Calculated properties

Within DFT-PBEsol, thortveitite (scandium disilicate) (C2/m) (under biaxial strain of -2% in the (001) plane) is found to have a lattice parameter a of 6.357 Å, a unit-cell edge length b of 8.332 Å, a c lattice constant of 4.786 Å, a ρ of 3.456 g/cm3, a mean distance to the closest neighbouring atom of 1.708 Å and a shortest bond length from Si to its first coordination sphere of 1.612 Å. Measurements on Sc2Si2O7 (C2/m) find a = 6.505, b = 8.501, c = 4.68 Å (295 K, powder X-ray diffraction, on the paper's own axes). Measurements on unstrained Sc2Si2O7 (thortveitite, C2/m) find a density of 3.3 g/cm³.
Within SevenNet-0 (machine-learned potential), In4PAs3 (P3m1) is found to have a Hill-averaged shear modulus GH of 18.41 GPa, a VRH-averaged elastic modulus E of 48.45 GPa, a C11 of 70.57 GPa, a C12 of 33.47 GPa, a C13 of 28.53 GPa and a C33 of 72.10 GPa.
Within DFT-PBE, Mn2GaAlGe2 (P4mm) (-2.4% biaxial strain in the (110) plane, other dimensions held) (remark: doubtful: it includes the strain energy of another functional's geometry) is found to have a ΔE vs. the undeformed cell of 48.30 meV per atom.
HfWO4 (Pc) (-1.6% biaxial strain in the (010) plane) was studied in DFT-PBE, where its density of states within about 0.4 eV of the Fermi energy equals 0.347 states/eV per atom, its ΔE vs. the undeformed cell equals 6.587 meV per atom and its average in-plane stress (σxx + σyy)/2 (tensile > 0) equals -5.645 GPa.
Within DFT-PBE, cubic cesium tin(IV) iodide (Fm-3m) (uniaxial [111] strain of -2.25%) (remark: doubtful: the gap is so narrow that the bands may be inverted) is found to have a hole eff. mass (directional harmonic avg.) of 0.973 mₑ.
tetragonal InGa2P3 (I-4m2) was studied in DFT-r2SCAN, where its total (electronic + ionic) dielectric constant equals 12.0.
Within SevenNet-l3i5+D3(BJ) (machine-learned potential), rhombohedral GeCrTe3 (R-3) (under biaxial strain of +1% in the (0001) plane) is found to have a ΔE vs. the undeformed cell of 1.246 meV per atom and an average in-plane stress (σxx + σyy)/2 (tensile > 0) of 0.727 GPa.
Al5As4Sb (I-4m2) (-0.5% biaxial strain in the (001) plane) was studied in HSEsol, where its calculated lowest direct bandgap equals 1.835 eV.
Within DFT (LDA), a sheet of YZrCl2 (remark: doubtful) is found to have a WF of 5.12 eV.
Within DFT-r2SCAN, LaIrSi3 (I4mm) (-2% biaxial strain in the (001) plane) (remark: without LO-TO splitting) is found to have a highest optical phonon frequency at Γ of 386 1/cm.
Within MACE-MPA-0 (machine-learned potential), rhombohedral AlInO3 (R3c) is found to have a Hill-averaged shear modulus GH of 91.26 GPa, a VRH-averaged elastic modulus E of 231.6 GPa, a C11 of 344.3 GPa, a C12 of 148.3 GPa, a C13 of 84.71 GPa and a C33 of 231.5 GPa.
A sheet of GeSc2Te4 was studied in DFT-PBEsol, where its lowest zone-centre optic mode frequency (negative when imaginary) equals 29.59 1/cm.
Within DFT-r2SCAN, tetragonal Sr2ScTaO6 (P4/mmm) (remark: doubtful) is found to have a hole eff. mass (directional harmonic avg.) of 1.466 mₑ.
Within DFT-HSE06, cubic NaMnH3 (Pm-3m) (under biaxial strain of -0.75% in the (111) plane) (remark: not the ground state; doubtful: it includes the strain energy of another functional's geometry) is found to have a ΔE vs. the undeformed cell of 3.667 meV per atom.
A sheet of WSeTe was studied in DFT-HSE06, where its calculated lowest direct bandgap equals 2.056 eV.
Within DFT-r2SCAN, orthorhombic YScAlN3 (Amm2) is found to have a maximum distance from Al to its first-shell neighbors of 2.283 Å.
trigonal Mg2HgS2Se (P3m1) was studied in DFT (LDA), where its hole eff. mass (directional harmonic avg.) equals 0.248 mₑ.
Within DFT-PBE, trigonal TaNb3P4 (P3m1) is found to have a ρ of 6.175 g/cm3, a mean distance to the closest neighbouring atom of 2.417 Å, a lattice parameter a of 3.435 Å, a c lattice constant of 15.36 Å and a ⟨dNN⟩ (P site, 4-fold coordination) of 2.435 Å.
Within DFT-PBE, hexagonal Ta2V3Cu (P6_3/mmc) is found to have a lattice parameter a of 4.945 Å and a c lattice constant of 8.393 Å.
rhombohedral Zn2PBr (R3m) was studied in DFT (LDA), where its E_form equals -0.39 eV per atom.
Within r2SCAN+SOC, trigonal MoSiC2 (P3m1) (under biaxial strain of +2% in the (10-10) plane) is found to have a cell volume per atom of 11.9 Å^3/atom.
Within DFT-PBE, K3NiSn4 (Pmmn) is found to have a lattice parameter a of 7.069 Å, a unit-cell edge length b of 13.14 Å and a c lattice constant of 6.122 Å.
tetragonal InAlAs2 (P4/mmm) was studied in DFT-PBEsol, where its compression modulus equals 80 GPa.
trigonal WMo3S7Te (P3m1) was studied in DFT (LDA), where its calculated electronic band gap equals 0.29 eV.
Within DFT-PBE, orthorhombic ErRe2Fe10 (Immm) is found to have an E_form of -0.05 eV per atom.
Within DFT-r2SCAN, AlInGa2O6 (R3) is found to have an effective mass of electrons of 0.28 mₑ.
Within DFT (LDA), rhombohedral NiBrI (R3m) (+2% biaxial strain in (0001), no Poisson relaxation) is found to have a calculated electronic band gap of 0.20 eV.
Within DFT-PBE, a sheet of VSn3S8 (+1.5% in-plane biaxial strain) (remark: doubtful: the cells may be in different spin or electronic states, so their differences needn't come from the stated change) is found to have a density of states within about 0.2 eV of the Fermi energy of 0.316 states/eV per atom, a spin polarization near the Fermi level of 95.79 % and a highest spin moment of any atom of 0.840 μB.
Within DFT (LDA), rock-salt GaN (Fm-3m) (remark: without LO-TO splitting) is found to have a highest optical phonon frequency at Γ of 243 1/cm. Measurements on GaN (F-43m) find a highest zone-centre phonon of 552 cm⁻¹.
hexagonal LaInGa (P-6m2) was studied in DFT-PBE, where its cell volume per atom equals 27.0 Å^3/atom.
Within GW (G₀W₀@PBE), cubic zinc sulfide (under biaxial strain of +3% in the (001) plane) is found to have a calculated lowest direct bandgap of 2.886 eV. When unstrained ZnS (β, F-43m) is measured, the band gap is 3.6 eV (0 K).
Within DFT-PBE, rutile tungsten dioxide is found to have a density of states within about 0.2 eV of the Fermi energy of 0.268 states/eV per atom.